DFT results

compound	symmetry	case	method	remark	result	observed
In$_4$Y$_3$Sr	P4/mmm	neutral strontium-on-yttrium antisite (Sr$_\text{Y}$) (site 3 of 3), 32-atom cell, chemical potentials of the pure elements	PET-OMAD-S (machine-learned potential)	-	energy of formation 0.53 eV	-
Ga$_3$RuZr$_2$	P6$_3$/mmc	(10$\bar{1}$0) slab, 9.0 Å slab	HSE06	doubtful: it includes the strain energy of another functional's geometry	surface energy σ 1.63 J/m^2	-
SrCuSeF	P4/nmm	-	N12-SX	-	calculated smallest direct gap 2.341 eV	SrCuSeF (P4/nmm): band gap 2.8 eV (film, UV-vis-NIR optical transmission)
Cs$_2$SiS$_3$	C2/m	neutral sulfur-on-silicon antisite (S$_\text{Si}$), 36-atom cell, chemical potentials of the pure elements	HSE06	-	energy of formation 4.43 eV	-
Nb2CN	Cmc21	S substituting for N, 1 in 8	r²SCAN-L	doubtful: it includes the strain energy of another functional's geometry	ΔE$_{sub}$ 0.95 eV	-
U3Si	I4/mcm	-	r2SCAN	-	DOS near E$_F$ (about ±0.4 eV) 1.898 states/eV per atom	-
Mo$_2$WCr$_3$C$_6$	P3m1	-	optB86b-vdW	-	DOS near E$_F$ (about ±0.4 eV) 0.315 states/eV per atom	-
IrGaAl4	I41/amd	(010) surface, 10.5 Å film	PET-OMAD-S (machine-learned potential)	-	surface energy σ 1.34 J/m^2	-